First-principles data

Compound  Space group  System  Theory  Remark  Result  observed
WCo3PtNi3  P-4m2  -  MACE-MPA-0 (machine-learned potential)  without LO-TO splitting  highest phonon wavenumber at q = 0 (without LO–TO splitting) 224 cm-1  -
Ca2AuN  Fm-3m  at a pressure of 5 GPa  LAK  -  calculated Eg^dir 1.000 eV  -
Mg4AuBi2Sb3  Pm  +2.4% axial strain in the [100] direction  PBE  -  calculated bandgap energy 0.00 eV  -
VOCl  Pmmn  +0.75% isotropic strain within the (001) plane  r²SCAN+D3(BJ)  -  maximum distance from V to its first-shell neighbors 2.372 Å; strain component in the direction normal to (001) -0.756 %  -
ordered Mg0.5Zn0.5Te  P4/mmm  -  r2SCAN  -  cell volume per atom 25.0 A^3/atom  -
TiW  Pm-3m  -0.5% isotropic strain within the (001) plane  PBEsol  -  ρ_calc 12.46 g/cm³; mean NN distance 2.717 Å; minimum first-shell distance around W 2.717 Å; maximum distance from W to its first-shell neighbors 2.717 Å; strain component in the direction normal to (001) 0.690 %  -
YAl4BN6  P3m1  -  PBEsol  doubtful  electron effective mass m* 1.52 m₀  -
wurtzite AlAs  -  +1.5% isotropic strain within the (0001) plane  PBEsol  -  cell volume per atom 23.4 A^3/atom  unstrained AlAs (F-43m): volume = 22.67 Å³/atom (diffraction)
Pb3C2Ge  C2221  -  PBEsol  -  cell volume per atom 22.9 A^3/atom  -
TaNb2P3  Cm  +1.5% shear strain between [001] and [010]  PET-OMat-S (machine-learned potential)  -  energy relative to the unstrained structure 2.106 meV/atom; tangential stress 2.717 GPa  -
MgSnN2  R3m  -  PET-MAD-S 1.6 (machine-learned potential)  without LO-TO splitting  highest phonon wavenumber at q = 0 (without LO–TO splitting) 698 cm-1  -
wurtzite InSb  -  -  PET-MAD-S 1.6+D3(BJ) (machine-learned potential)  -  modulus of rigidity (Hill average) 20.31 GPa; VRH Young's modulus 52.99 GPa; elastic constant C11 74.58 GPa; elastic constant C12 34.03 GPa; elastic constant C13 25.01 GPa; elastic constant C33 88.83 GPa  InSb (F-43m): shear modulus = 22.1 GPa (isotropic average of measured elastic constants); InSb (zincblende, F-43m): Young's modulus = 61.9 GPa (isotropic polycrystal average)
W4MoCAs4  P3m1  -  SCAN  -  DOS within ~0.2 eV of EF 0.379 states/eV per atom  -
AlSc2N3  I4/mmm  -  PET-MAD-S 1.6 (machine-learned potential)  -  elastic constant C44 197.7 GPa; Poisson's ratio νH in the Hill approximation 0.163; isotropic aggregate VP 10.14 km/s; transverse sound velocity vt of the polycrystalline aggregate 6.437 km/s; θD^el 965.6 K  -
W2C  P-31m  -  PBE  -  DOS within ~0.2 eV of EF 0.570 states/eV per atom  -
ordered Sn0.4Ge0.2Si0.4  Imm2  -  r2SCAN  -  cell volume per atom 26.1 A^3/atom  -